When Heusler Pd2ZrAl is calculated with RPBE, the a-axis length is 6.506 Å. When Pd2ZrAl (Fm-3m) is measured, a = 6.39 Å (L2_1, polycrystal, powder XRD Rietveld).

We ran BLYP on AuCu3-type YPd3 and found that its a-axis length is 4.207 Å. Experiment gives it a = 4.073 Å (diffraction).

When La2Ti2O7 (space group P21) is calculated with rVV10, the a-axis length is 7.846 Å, the cell length b is 5.623 Å, the c is 13.204 Å and the crystallographic angle β is 98.59 °. In experiments on it, a = 7.809, b = 5.546, c = 13.014 Å (powder diffraction, on the paper's own axes).

When full-Heusler Ni2NbGa is calculated with vdW-DF3-opt2, the a-axis length is 5.951 Å. Measurements on Ni2NbGa (Fm-3m) find a = 5.958 Å (Cu2MnAl type).